DFT results

At the MACE-MPA-0+D3(BJ) (machine-learned potential) level, NbTaLiNaSe6 (space group R3) shows a lowest optical phonon frequency at Γ (imaginary shown as negative) of 29.36 cm-1.

At the DFT (PBEsol) level, NbP (space group P-6m2) (on the lattice of MoP) shows a lowest optical phonon frequency at Γ (imaginary shown as negative) of 426.9 cm-1.

At the DFT (PBE) level, InB2P3 (space group R3) (+1% biaxial strain in the (11-20) plane) shows a calculated smallest direct gap of 0.545 eV.

According to optB88-vdW, MoW2TiS8 (space group P3m1) (+3% uniaxial strain along [11-20], other dimensions held) has an E_strain of 10.37 meV/atom and a uniaxial stress σ (positive in tension) of 5.778 GPa.

At the DFT (PBE) level, ordered PdGe0.5Si0.5 (space group P21/m) shows a volume of 16.0 Å3/atom.

At the MACE-MPA-0+D3(BJ) (machine-learned potential) level, SrPbZr2O6 (space group P4/mmm) shows a formation energy from the elements of -3.01 eV/atom.

According to DFT (PBEsol), Ti2PbC (space group P63/mmc) (+1.5% biaxial strain in the (0001) plane) has an a of 3.234 Å, a lattice parameter c of 13.72 Å, a ρ of 8.421 g cm⁻³, an average distance from each atom to its closest neighbor of 2.365 Å, a shortest bond length from Pb to its first coordination sphere of 3.013 Å and a longest Pb–neighbour distance in the first coordination sphere of 3.234 Å. As measured, unstrained Ti2PbC (MAX phase, P63/mmc) has a = 3.2, c = 13.81 Å. As measured, unstrained Ti2PbC (P63/mmc) has a density of 8.55 g/cm³ (theoretical density from lattice parameters).

According to DFT (PBEsol), SrSnO2 (space group P21/m) (+0.75% shear strain between [001] and [010]) has a calculated Eg of 1.71 eV.

At the SCAN level, MgZnO2 (space group Cm) shows a calculated Eg of 2.32 eV. In the lab, MgZnO2 (alloy, P63mc) shows a band gap of 4.5 eV (film).

At the DFT (PBE) level, Ba2SbI (space group P4/mmm) shows a lowest optical phonon frequency at Γ (imaginary shown as negative) of 34.89 cm-1.

According to rev-vdW-DF2, a sheet of HfVS3Se (on the lattice of HfSnS3Se) (remark: doubtful) has an E_vac − EF of 5.97 eV.

At the EAM (force field) level, PdCoFe2 (space group P4/mmm) (+3% shear strain between [100] and [001]) shows an E_strain of 2.918 meV/atom and a τ_shear of 2.498 GPa.